First-principles data

## In₃BN₂P₂ (space group P4̄m2), (001)-plane biaxial strain: -1.5%
HSE06 hybrid DFT results
volume: 16.4 Å3/atom

## Ag₂Ga₂GeO₆ (space group C2/m), 12 GPa
PET-OMAD-S (machine-learned potential) results
volume: 11.1 Å3/atom

## RbMgAs (space group P4/nmm)
BLYP results
volume: 31.2 Å3/atom

## Ca₃NF₃ (space group P2₁/m)
PET-MAD-S 1.6 (machine-learned potential) results
volume: 15.2 Å3/atom

## Ga₂NSb (space group Pmc2₁), 6 GPa
SOGGA results
volume: 17.3 Å3/atom

## KTl₂TaSe₄ (space group I4̄2m)
PET-OMAD-S (machine-learned potential) results
volume: 30.3 Å3/atom

## ScHfRuNi (space group F4̄3m)
r2SCAN+rVV10 results
volume: 16.0 Å3/atom

## ordered Hg₀.₂₅Zn₀.₅Cd₀.₂₅S₀.₂₅Se₀.₇₅ (space group Cm), (001)-plane biaxial strain: -0.75%
BEEF-vdW results
volume: 26.2 Å3/atom

## BeCdSe2 (space group Cm), -2.25% biaxial strain in the (010) plane
mBEEF results
volume: 21.8 Å3/atom

## ordered Ba₀.₇₅Ca₀.₂₅Se (space group P4/mmm), uniaxially strained by -4.5% along [110]
PET-OMat-S (machine-learned potential) results
volume: 33.9 Å3/atom

## TaGeSb (space group P4/nmm)
TM results
volume: 18.6 Å3/atom

## SrBi₂S₄ (space group Cmcm)
HSE06 hybrid DFT results
volume: 26.2 Å3/atom

## Y₂InGe (space group Amm2)
r2SCAN meta-GGA results
volume: 25.4 Å3/atom

## ZrTiSnS₆ (space group Cm)
BEEF-vdW results
volume: 24.1 Å3/atom

## ordered Mg₀.₅Zn₀.₅SnO₃ (space group R3)
MACE-MPA-0 (machine-learned potential) results
volume: 11.8 Å3/atom

## ordered Ba₀.₅Ca₀.₅NbO₃ (space group Fm3̄m), 7.5 GPa
PET-OMat-S (machine-learned potential) results
volume: 13.3 Å3/atom

## half-Heusler LiAlGe
GGA-PBEsol results
volume: 17.6 Å3/atom
measured: volume 17.81 Å³/atom (293 K, diffraction)

## MgSc₂Sn (space group P4/mmm)
LAK results
volume: 22.9 Å3/atom

## AuNi₅ (space group Cmmm)
PET-OMat-S (machine-learned potential) results
volume: 12.0 Å3/atom

## FeGe2 (space group Fmmm)
PET-OMat-S (machine-learned potential) results
volume: 14.6 Å3/atom

## ordered Mg₀.₅Cd₀.₅RhN (space group P4/mmm)
SG4 results
volume: 13.4 Å3/atom

## Ba₂PCl (space group R3̄m)
optB88-vdW results
volume: 35.8 Å3/atom
measured: volume 35.15 Å³/atom (diffraction)

## HfTi₂V₆Mn₃ (space group Immm)
r2SCAN+rVV10 results
volume: 13.5 Å3/atom

## SrMgO₄ (space group C2)
WC results
volume: 12.2 Å3/atom

## ordered CuGaSe₁.₅S₀.₅ (space group C2)
r2SCAN+rVV10 results
volume: 20.7 Å3/atom

## W₂RhC (space group P6₃/mmc)
MACE-MPA-0 (machine-learned potential) results
volume: 12.7 Å3/atom

## SnSiC (space group P-3m1), +3% uniaxial strain along [1-100]
r2SCAN meta-GGA results
volume: 18.2 Å3/atom

## NiAuPb₂ (space group P3̄m1)
vdW-DF2 results
volume: 26.0 Å3/atom

## SrAg₂PbS₄ (space group I4̄2m), uniaxially strained by +1.5% along [100]
PET-MAD-S 1.6 (machine-learned potential) results
volume: 23.9 Å3/atom

## HfTa2V3C3 (space group P3m1)
HSE06 hybrid DFT results
volume: 12.5 Å3/atom

## Au (space group I4/mmm)
r2SCAN meta-GGA results
remark: doubtful: it relaxed to a cell whose proportions differ from the given one's by over 8%
volume: 17.7 Å3/atom
measured: Au (Fm-3m): volume 16.88 Å³/atom (293 K, diffraction)

## ordered Zr₀.₅Ti₀.₅B₂ (space group P6/mmm), 1/1 superlattice
r2SCAN+SOC results
volume: 9.4 Å3/atom